compound, space group, case, functional, remark, result, experiment
Ga3Al2Sb5, C2, "(100) surface, 19.4 Å film", HISS, -, electron affinity χ 4.2 eV, -
Pb2MgSSe2, No. 44, -, PBEsol+D3, -, theoretical largest energy gap near the Fermi level 0.547 eV; theoretical HOMO-LUMO gap 0.547 eV, -
RhNa2F6, No. 162, "neutral F(i) defect, simulation box of 27 atoms", DFT (PBEsol), -, electronic DOS in a window of about ±0.4 eV centered on the Fermi energy 0.510 states/eV per atom; spin polarisation in the vicinity of the Fermi level -66.26 %; total spin moment per cell 4 μ_B; largest local magnetic moment (spin contribution) 0.653 μ_B, -
Co2FeW, No. 123, "Ru(Fe) defect, 1/8 substitution", HSE06 hybrid DFT, -, electronic DOS in a window of about ±0.4 eV centered on the Fermi energy 0.292 states/eV per atom, -
(100)-oriented Al2Ga2Mg surface, No. 139, 6.2 Å slab, r2SCAN meta-GGA, doubtful, work function Φ 4.5 eV, -
Pd6Y2Sb3, No. 157, "Ge(Sb) defect, 1/9 substitution", HSE06 hybrid DFT, doubtful: it includes the strain energy of another functional's geometry, ΔE_sub -0.2 eV, -
Au2MgO4, No. 15, "neutral Vac(Mg) defect, 28-atom supercell, referenced to the pure elements", optPBE-vdW, doubtful: it includes the strain energy of another functional's geometry, E_f 8.5 eV, -
VPd6Cu5, Cmmm, "(010) surface, 5.8 Å film", DFT (PBEsol), -, work function Φ 4.8 eV, -
TiSn3S7Te, P3m1, "Cl substituting for S (site 2 of 7), 1 in 21", rVV10, -, electronic DOS in a window of about ±0.4 eV centered on the Fermi energy 0.483 states/eV per atom, -
(001)-oriented CsTeSe3 surface, No. 14, 19.6 Å slab, HSE06 hybrid DFT, -, VBM depth below vacuum 4.2 eV, -
Al3NiPtCo, No. 123, "Pd(Ni) defect, 1/8 substitution", r2SCAN meta-GGA, -, cell parameter a 2.844 Å; c-axis length 18.66 Å; average nearest-neighbor distance at the 8-coordinate dopant site 2.562 Å; ΔV_atom/V_atom 0.897 %, -
Ir4FeRu, No. 47, "neutral Vac(Ru) defect, simulation box of 36 atoms", HSE06 hybrid DFT, -, electronic DOS in a window of about ±0.4 eV centered on the Fermi energy 0.711 states/eV per atom; spin polarisation in the vicinity of the Fermi level -8.47 %; total spin moment per cell 18.29 μ_B; largest local magnetic moment (spin contribution) 3.498 μ_B, -
BiSc4Se3, No. 139, -, DFT-LDA, doubtful: it includes the strain energy of another functional's geometry, formation energy per atom -1.5 eV atom⁻¹, -
(10-10)-oriented InAg2ScO4 surface, No. 164, 5.6 Å slab, HSE06 hybrid DFT, -, γ_surf 0.7 J/m², -
Pt5ZnAl2, Cmmm, "neutral Zn vacancy, 32-atom cell", DFT (PBEsol), -, electronic DOS in a window of about ±0.4 eV centered on the Fermi energy 0.341 states/eV per atom, -
(010)-oriented HgK2Te2 surface, No. 12, 10.6 Å slab, DFT-LDA, -, electron affinity χ 3.4 eV, -
VB3, No. 166, "neutral B(i) defect, simulation box of 32 atoms", DFT (PBEsol), -, electronic DOS in a window of about ±0.4 eV centered on the Fermi energy 0.222 states/eV per atom, -
gupeiite (Fe3Si), -, "W(Fe) defect (next to 4 Fe and 4 Si), 1/24 substitution", OFR2, -, electronic DOS in a window of about ±0.4 eV centered on the Fermi energy 0.813 states/eV per atom; spin polarisation in the vicinity of the Fermi level -10.31 %; total spin moment per cell 41.77 μ_B; largest local magnetic moment (spin contribution) 2.550 μ_B, -
Al3Ta5, No. 69, -, DFT (PBEsol), -, electronic DOS in a window of about ±0.4 eV centered on the Fermi energy 0.517 states/eV per atom, -
open-framework Si (Si24), -, "substitutional vanadium (site 2 of 3), 1/36 substitution", HSE06 hybrid DFT, -, theoretical largest energy gap near the Fermi level 0.762 eV; theoretical HOMO-LUMO gap 0.762 eV; total spin moment per cell 1.001 μ_B; largest local magnetic moment (spin contribution) 1.602 μ_B, "undoped Si (Cmcm): band gap 1.29 eV (powder, optical absorption edge)"
AlAuTi, -, "(11-20) thin film, approximately 9 Å thick, with In on the outermost Al sites", HSE06 hybrid DFT, -, electronic DOS in a window of about ±0.2 eV centered on the Fermi energy 0.673 states/eV per atom, -
NiCo, No. 187, -, DFT (PBEsol), -, cell parameter a 2.453 Å; c-axis length 3.990 Å, -
MgTa2Pd9, P4/mmm, -, BEEF-vdW, -, electronic DOS in a window of about ±0.4 eV centered on the Fermi energy 0.562 states/eV per atom, -
In6NP3As2, No. 6, "Ge(In) defect (site 2 of 6), 1/12 substitution", MACE-MPA-0 (machine-learned potential), -, ΔE_sub 0.5 eV, -
Pd8Pt2Rh, No. 12, -, DFT (PBEsol), -, bulk modulus B0 228 GPa, -
AuKBr3, -, "(100) thin film, ~11 Å thick, indexed on the ordered crystal's axes, outermost Br replaced by Cl", BLYP+D3(BJ), -, theoretical direct band gap 0.458 eV, -
(110)-oriented Ir2MnHf surface, No. 225, 8.9 Å slab, r2SCAN meta-GGA, -, electronic DOS in a window of about ±0.2 eV centered on the Fermi energy 0.543 states/eV per atom; spin polarisation in the vicinity of the Fermi level -0.71 %; largest local magnetic moment (spin contribution) 4.239 μ_B, -
Na2PbMnCl6, R3, "neutral Na vacancy (site 1 of 2), 30-atom cell", r2SCAN+rVV10, -, total spin moment per cell 14 μ_B; largest local magnetic moment (spin contribution) 4.555 μ_B, -
ZrScP2, No. 123, -, DFT (PBEsol), -, volume per atom 18 Å³ per atom, -
TiIrGe, P-6m2, -, v2-sregTM, -, electronic DOS in a window of about ±0.2 eV centered on the Fermi energy 0.680 states/eV per atom; average electron speed at the Fermi level 4.158 10⁵ m/s, -
(100)-oriented Sn5AgSb4 surface, No. 139, 12.0 Å slab, BEEF-vdW, -, electronic DOS in a window of about ±0.2 eV centered on the Fermi energy 0.411 states/eV per atom, -
(010)-oriented Al2GaNiPd2Hf3 surface, No. 38, 18.2 Å slab, HISS, -, electronic DOS in a window of about ±0.2 eV centered on the Fermi energy 0.328 states/eV per atom, -